WC run on AuAl (001) (P4/nmm), 5.3 Å film (remark: doubtful) finished: density of states within about 0.2 eV of the Fermi level = 0.300 states/eV per atom
GAM run on WIr (110) (P4/mmm), 7.8 Å film finished: density of states within about 0.2 eV of the Fermi level = 0.958 states/eV per atom
rev-vdW-DF2 run on Cd3HgO4 (Pmmm) finished: energy of formation = -0.95 eV/atom
HSE06 run on Ca6AgGa5 (Cmmm), (010) surface, 7.7 Å film (remark: doubtful: it includes the strain energy of another functional's geometry) finished: surface energy = 0.80 J/m2
HSE06 run on ScNbO4 (C2/m) finished: calculated band gap = 4.90 eV; vs experiment: ScNbO4 (P2/c): optical gap = 4.8 eV (from a fit with excitons, not a Tauc plot, at room temperature, by diffuse reflectance, on a powder)
PBEsol run on GaB2P2Sb (P3m1) (remark: doubtful: the gap is so narrow that the bands may be inverted) finished: hole mass (harmonic mean over directions) = 0.234 m_e
r2SCAN+rVV10 run on Y2PtSi3 (P6/mmm), Co replacing Pt (CoPt), 1 in 4 finished: density of states within about 0.4 eV of the Fermi level = 0.337 states/eV per atom
r²SCAN run on Ca3Ag2 (100) (P4/mbm), 12.0 Å film finished: surface energy = 0.69 J/m2